{"formula": "4H-Ge", "xc": "AM05", "optical reflectivity at a wavelength of 589 nm [%]": 49.44, "refractive index at 589 nm": 5.041, "k at 589 nm": 1.841, "refractive index at 193 nm": 0.837, "k at 193 nm": 2.601, "lab value": "Ge (Fd-3m): refractive index = 4.01 (infrared window data)"}
{"formula": "MgKCl3", "sg": "R-3", "xc": "DFT-r2SCAN", "mean atomic volume [Å^3/atom]": 27}
{"formula": "trigonal GaAl₃AsSb₃", "sg": "P3m1, trigonal", "case": "biaxially strained by +2% in the (101̄0) plane", "xc": "DFT-r2SCAN", "mean atomic volume [Å^3/atom]": 29}
{"formula": "rhombohedral CoPtFe₅", "sg": "R3m, rhombohedral", "xc": "DFT-PBEsol", "E_f [eV atom⁻¹]": 0.1}
{"formula": "Y4Ag2ZnGa", "sg": "R-3m", "case": "+1.12% shear strain between [1-100] and [11-20]", "xc": "SevenNet-0 (machine-learned potential)", "elastic strain energy [meV atom⁻¹]": 0.146, "shearing stress [GPa]": 0.175}
{"formula": "orthorhombic Pd₆Cu₂Zn", "sg": "Fmmm, orthorhombic", "xc": "DFT-HSE06", "near-Fermi-level density of states (DOS, window half-width ≈ 0.2 eV) [states/eV per atom]": 0.383}
{"formula": "hexagonal Mn", "sg": "P6₃/mmc, hexagonal", "xc": "DFT-PBEsol", "near-Fermi-level density of states (DOS, window half-width ≈ 0.2 eV) [states/eV per atom]": 1.319}
{"formula": "tetragonal Sr₂Ca₂PBiO", "sg": "I4mm, tetragonal", "xc": "SevenNet-0+D3(BJ) (machine-learned potential)", "Hill shear modulus [GPa]": 21.76, "E_Hill [GPa]": 56.80, "C11 [GPa]": 86.44, "C12 [GPa]": 36.28, "C13 [GPa]": 32.78, "C33 [GPa]": 65.69}
{"formula": "monoclinic Ag₃Al₅", "sg": "Cm, monoclinic", "case": "biaxially strained by -2% in the (001) plane", "xc": "optPBE-vdW", "near-Fermi-level density of states (DOS, window half-width ≈ 0.2 eV) [states/eV per atom]": 0.259}
{"formula": "trigonal InGaN₂", "sg": "P3̄m1, trigonal", "xc": "DFT-r2SCAN", "calculated minimum direct band gap [eV]": 1.110, "lab value": "In0.5Ga0.5N (alloy, wurtzite, P63mc): band gap = 1.75 eV (film, 295 K, optical absorption)"}
{"formula": "tetragonal MgTaAg₆", "sg": "P4/mmm, tetragonal", "xc": "DFT-r2SCAN", "near-Fermi-level density of states (DOS, window half-width ≈ 0.2 eV) [states/eV per atom]": 0.604}
{"formula": "cubic GaCdBi₂", "sg": "Fm3̄m, cubic", "xc": "LDA (VWN)", "remark": "doubtful", "near-Fermi-level density of states (DOS, window half-width ≈ 0.2 eV) [states/eV per atom]": 0.483, "mean Fermi speed [10⁵ m/s]": 9.666}
{"formula": "orthorhombic Mg₄N₂Se", "sg": "Cmcm, orthorhombic", "xc": "PET-OMat-S (machine-learned potential)", "mean atomic volume [Å^3/atom]": 14}
{"formula": "AlVO4", "sg": "I41/amd", "case": "on the lattice of ScVO4", "xc": "DFT-r2SCAN", "median of the optical transition energies [eV]": 5.993}
{"formula": "Li2HfF6", "sg": "P-31m", "case": "at 6 GPa", "xc": "HISS+SOC", "mean atomic volume [Å^3/atom]": 10, "lab value": "Li2HfF6 (P-31m) at ambient pressure: volume = 11.06 Å³/atom (293 K, diffraction)"}
{"formula": "monoclinic C₂H₁₂B₂N₂", "sg": "P2₁/c, monoclinic", "case": "pressure: 6 GPa", "xc": "r²SCAN+D3(BJ)", "calculated band gap E_g [eV]": 6.6}